With PBEsol, we obtain for neptunium monophosphide (NpP) in P63/mmc a formation energy per atom of -0.50 eV/atom.

With r²SCAN, we obtain for Mo2Cr3C2 in C2/m (-1.2% uniaxial strain along [100]) a maximum distance from Cr to its first-shell neighbors of 2.100 Å and a mean lateral strain ε_lat of 0.413 %.

Calculations on nickel digermanide (NiGe2) in Cmce (shear strain of +2.25% between the [100] and [010] directions) with vdW-DF-cx yield a calculated energy band gap of 0.00 eV.

With r²SCAN, we obtain for NaAuO2 in Cmcm (+3% uniaxial strain along [010], other dimensions held) a CBM effective mass of 0.76 m_e.

With PBEsol, we obtain for Ba2ZnO3 in P-3m1 a m_h* (harmonic average over directions) of 0.941 m_e.

With PET-OMat-S (machine-learned potential), we obtain for CaMgAg4Si2S8 in Amm2 an incompressibility of 54 GPa.

Calculations on Sr3CdV4O12 in P4/mmm with PBE+U yield a net magnetization of 0.00 μ_B/atom.

Calculations on C34H20F4O2 in P-1 (at 4.5 gigapascals) with r²SCAN+rVV10 yield a calculated energy band gap of 1.01 eV.

Calculations on Mg2HgZnTe4 in P3m1 with SevenNet-0 (machine-learned potential) yield a Hill shear modulus of 11.21 GPa, an isotropic Young's modulus in the Voigt–Reuss–Hill (VRH) scheme of 30.46 GPa, a stiffness matrix element C11 of 50.50 GPa, a stiffness matrix element C12 of 29.79 GPa, a stiffness matrix element C13 of 26.04 GPa and a stiffness matrix element C33 of 57.63 GPa.

Calculations on Co7Fe in Imm2 with MACE-MPA-0 (machine-learned potential) yield a Hill shear modulus of 73.32 GPa, an isotropic Young's modulus in the Voigt–Reuss–Hill (VRH) scheme of 193.2 GPa, a polycrystalline Poisson's ratio ν (Hill average) of 0.318, a v_L (polycrystal) of 5.585 km s⁻¹, a transverse acoustic velocity v_T in polycrystalline form of 2.886 km s⁻¹ and an elastic-constant Debye temperature T_D of 431.9 K.

With r²SCAN, we obtain for Ti2TaNbO8 in Pnc2 (at 12 gigapascals) a calculated energy band gap of 0.00 eV.

Calculations on wurtz-stannite copper zinc germanium selenide with PET-OMat-S (machine-learned potential) (remark: without LO-TO splitting) yield an ω_max(Γ) of 255 cm⁻¹.

Calculations on Ti3Pt2NiSi3 in Imm2 with PET-OMat-S (machine-learned potential) yield a volume of 16.2 Å^3/atom.

Calculations on TbRu4Au in F-43m (in the TbMn4Au lattice) with PBEsol+SOC yield a density of states within about 0.2 eV of the Fermi energy of 1.840 states/eV per atom, a max. atomic spin moment m_s of 5.876 μB and a maximum on-site orbital magnetic moment (absolute value) of 1.077 μB.

Calculations on ScAg2SbS4 in P2/m with PBEsol yield a formation energy per atom of -0.69 eV/atom.

Calculations on BeHg3SeTe3 in Amm2 (at 3 gigapascals) with HSE06 yield a calculated energy band gap of 0.67 eV.

Calculations on Ni2MnGa in I4/mmm with PBEsol yield a net magnetization of 1.00 μ_B/atom. Experimentally, Ni2MnGa (Fm-3m) has a saturation moment per atom of 1.05 μB.

With MACE-MPA-0 (machine-learned potential), we obtain for ordered Ba0.5Sr0.5Cd in R3m a volume of 43.0 Å^3/atom.

With r²SCAN, we obtain for Ba2SrRu3O9 in R-3m a density of states within about 0.4 eV of the Fermi energy of 0.586 states/eV per atom.

Calculations on Ag7Al in Fm-3m with SG4 yield a volume of 16.4 Å^3/atom.

With AM05, we obtain for Ca5MgTe5S in Cm (remark: doubtful) a CBM effective mass of 0.38 m_e.

Calculations on LaIrPd in Imma (+3% (001) biaxial strain) with PBEsol yield a calculated energy band gap of 0.00 eV.

Calculations on Sc5YN6 in P4/mmm with PET-OMat-S+D3(BJ) (machine-learned potential) yield a lowest zone-centre optic mode frequency (negative when imaginary) of 119.4 cm⁻¹.

Calculations on C10H8 in P21/c with B3PW91 yield a calculated energy band gap of 4.29 eV. In the lab, it shows an optical gap of 3.9 eV (lowest singlet exciton).